DFT results

According to HSE, the (001) surface plane of Al$_{6}$Au$_{2}$Pd in Immm (slab thickness = 12.6 Å) has a work function φ of 4.5 eV.
At the optB88-vdW level, the (001) surface plane of NbZr$_{2}$ in P4/nmm (slab thickness = 11.3 Å) shows a work function φ of 3.5 eV.
According to HSE, neutral P$_\text{Cu}$ in Cu$_{4}$ScP$_{2}$ in P4$_{2}$/mnm (28-atom host supercell, chemical potentials taken from the elemental phases) (remark: doubtful: it includes the strain energy of another functional's geometry) has an E$_{f}$ of 2.0 eV.
According to PET-OMat-S (machine-learned potential), the (110) surface plane of AgMgSr$_{2}$ in P4/mmm (slab thickness = 5.5 Å) has a surface energy per unit area of 0.4 J m-2.
According to r2SCAN+rVV10, the (100) surface plane of CdPb$_{3}$S$_{4}$ in Imm2 (slab thickness = 10.1 Å) has a valence band maximum below the vacuum level of 5.1 eV.
According to r2SCAN+D3(BJ)-ATM, a neutral Sr vacancy (3-fold site) in Sr2Zn2Sb2O in P63/mmc (42-atom cell) (remark: doubtful: the moment doesn't fit the electron count, so bands are partly filled on this k-mesh) has a total magnetization of the cell of 0.889 μ_B and a highest spin moment of any atom of 0.048 μ_B.
According to HISS, a neutral Li interstitial in TaNbW2S8 in P3m1 (36-atom cell) has a density of states N(E) averaged over approximately E$_{F}$ ± 0.4 eV of 0.340 states/eV per atom.
At the PET-OMat-S (machine-learned potential) level, the (010) surface of ErPt in Pnma (4.4 Å film) shows a surface energy per unit area of 1.2 J m-2.
At the GGA-PBEsol level, neutral Hf$_\text{Ge}$ (6-fold site) in Fe$_{4}$ZrHf$_{2}$Ge$_{4}$ in C2/m (33-atom supercell) shows a density of states N(E) averaged over approximately E$_{F}$ ± 0.4 eV of 0.838 states/eV per atom, a DOS spin polarization near E$_{F}$ of -27.68 %, a total magnetization of the cell of 12.04 μ_B and a highest spin moment of any atom of 1.628 μ_B.
According to HSE, Cu$_\text{Co}$ in AlCoSi in F$\bar{4}$3m (1 out of 8) has a density of states N(E) averaged over approximately E$_{F}$ ± 0.4 eV of 0.443 states/eV per atom.
At the GGA-PBEsol level, KOsF6 in R-3m shows a strong-absorption edge at α = 10 × 10⁴ cm⁻¹ of 4.273 eV, an optical reflectance for 589 nm light of 6.288 %, a refractive index n (λ = 589 nm) of 1.669, an Im(ñ) at 589 nm of 0.000, a refractive index n (λ = 193 nm) of 1.423 and an Im(ñ) at 193 nm of 0.005.
At the SOGGA level, Mg$_{4}$Ra$_{4}$Sb$_{3}$PH$_{4}$ in P3m1 shows a heat of formation of -0.7 eV/atom.
At the r²SCAN level, the (100) surface plane of Li$_{2}$RbF$_{3}$ in I4/mmm (slab thickness = 7.7 Å) shows a calculated VBM–CBM gap of 6.7 eV.
According to HSE, Pd$_{3}$Ni$_{2}$Co$_{5}$Fe$_{2}$ in C2/m (remark: doubtful: the cells may be in different spin or electronic states, so their differences needn't come from the stated change) has a total magnetic moment per atom of 1.6 Bohr magnetons per atom.
According to r²SCAN, neutral Vac$_\text{Ir}$ in IrV$_{3}$ in Fm$\bar{3}$m (32-atom simulation cell, V-rich chemical potentials) has an E$_{f}$ of 2.8 eV.
According to DFT-LDA, neutral V$_\text{Mo}$ (site 2 of 3) in Mo$_{3}$NbSe$_{6}$Te$_{2}$ in P3m1 (36-atom host supercell, chemical potentials taken from the elemental phases) (remark: doubtful: it includes the strain energy of another functional's geometry) has an E$_{f}$ of 4.0 eV.
According to HSE, a neutral F interstitial in RaB2PbO6 in R-3 (30-atom cell) has a calculated energy gap between occupied and unoccupied states of 0.382 eV, a total magnetization of the cell of 1 μ_B and a highest spin moment of any atom of 0.218 μ_B.
According to HSE, Ra$_{3}$BaF$_{8}$ in Pm$\bar{3}$m has a mean atomic volume of 21 Å³/atom.
At the r²SCAN level, the (100) surface of CoNi4Al5 in C2/m (11.7 Å film) shows a density of states N(E) averaged over approximately E$_{F}$ ± 0.2 eV of 0.504 states/eV per atom.
According to SevenNet-0 (machine-learned potential), the (110) surface of Mg4ScRh5 in P4/mmm (8.8 Å film) has a surface energy per unit area of 1.6 J m-2.
According to MACE-MPA-0 (machine-learned potential), ordered Ba$_{0.75}$Sr$_{0.25}$Se$_{0.75}$Te$_{0.25}$ in Pmmm has a shear modulus (VRH average) of 22.90 GPa, a Hill-averaged Young's modulus of 57.32 GPa, a highest Γ-point phonon frequency of the simulation cell of 129.3 cm⁻¹, an enthalpy of mixing ΔH$_{mix}$ from the Pmmm end members Ba$_{4}$Se$_{3}$Te and Sr$_{4}$Se$_{3}$Te of 11.38 meV atom⁻¹, a Poisson's ratio (Hill) of 0.252 and a longitudinal sound speed in the polycrystalline material of 3.796 km s⁻¹.
According to r2SCANh, Bi$_\text{Sb}$ in MnSb$_{2}$O$_{6}$ in P$\bar{3}$1m (doped with 25% bismuth) has a calculated max. energy gap near E$_{F}$ of 1.298 eV, a calculated energy gap between occupied and unoccupied states of 1.298 eV, a total magnetization of the cell of 10 μ_B and a highest spin moment of any atom of 4.505 μ_B. In the lab, MnSb2O6 (P321) shows a band gap of 1.78 eV (nanostructure, photoacoustic spectroscopy).
At the r2SCAN+SOC level, neutral V$_\text{Nb}$ (site 1 of 2) in Nb$_{3}$ZrN$_{4}$ in P$\bar{6}$m2 (32-atom host supercell, chemical potentials taken from the elemental phases) shows an E$_{f}$ of 3.1 eV.
At the BEEF-vdW level, the (10$\bar{1}$0) surface plane of CuPt$_{3}$Y$_{2}$ in P6$_{3}$/mmc (slab thickness = 14.1 Å) (remark: doubtful: it includes the strain energy of another functional's geometry) shows a surface energy per unit area of 1.5 J m-2.
At the HSE level, BiMgBaH in P3m1 shows a calculated max. energy gap near E$_{F}$ of 2.024 eV and a calculated energy gap between occupied and unoccupied states of 2.024 eV.
At the HSE level, the (11-20) surface of Ga3NPSb in P3m1 (3.7 Å film) shows a valence band maximum below the vacuum level of 5.8 eV.
At the GGA-PBEsol level, the (11$\bar{2}$0) surface plane of Ga$_{4}$CuNi$_{2}$Y in R$\bar{3}$m (slab thickness = 4.1 Å) shows a work function φ of 4.4 eV.
According to r²SCAN, Ge$_\text{As}$ in ordered AlP$_{0.5}$As$_{0.5}$ in P$\bar{4}$m2 (1 out of 8) has a cell parameter a of 3.924 Å, a c lattice constant of 11.28 Å, an average distance from the dopant site to its 4 nearest neighbors of 2.470 Å and a relative change in mean atomic volume of 0.315 %.
According to r²SCAN, the (11-20) surface of CaAuSb in P63mc (4.6 Å film) (remark: doubtful) has a conduction band minimum below the vacuum level of 3.3 eV.
According to DFT-LDA, Ge$_\text{Ga}$ (site 1 of 3) in Al$_{4}$Ga$_{3}$N$_{7}$ in Cm (1 out of 6) (remark: doubtful: it includes the strain energy of another functional's geometry) has a substitution energy E$_{sub}$ of 2.3 eV.
According to SOGGA, the (001) surface of InAu2SnBi in C2/m (8.1 Å film) (remark: doubtful: this method may have relaxed the cell to another structure than the given one) has a work function φ of 4.0 eV.
According to GGA-PBEsol, a (001) surface slab of AgCsCl$_{2}$ (~11 Å thick, outermost Ag replaced by Na) has a valence band maximum below the vacuum level of 5.4 eV.